{"compound": "S5Se5Sn4Zr", "space_group": "P3m1, no. 156", "method": "r2SCAN+D3(BJ)", "volume per atom [Å^3/atom]": 24.5}
{"compound": "GeF4", "space_group": "I-43m", "measured": "volume = 16.50 Å³/atom (diffraction)", "method": "rVV10", "volume per atom [Å^3/atom]": 15.5}
{"compound": "RuTa5", "space_group": "Cmmm, no. 65", "system": "+4.5% uniaxial strain parallel to [100]", "method": "PET-OMat-S (machine-learned potential)", "volume per atom [Å^3/atom]": 17.7}
{"compound": "stannite Cu2ZnGeSe4", "space_group": "I-42m", "system": "-1.2% uniaxial strain along [100]", "measured": "unstrained Cu2ZnGeSe4 (I-42m): volume = 21.73 Å³/atom (diffraction)", "method": "DFT-LDA", "volume per atom [Å^3/atom]": 20.9}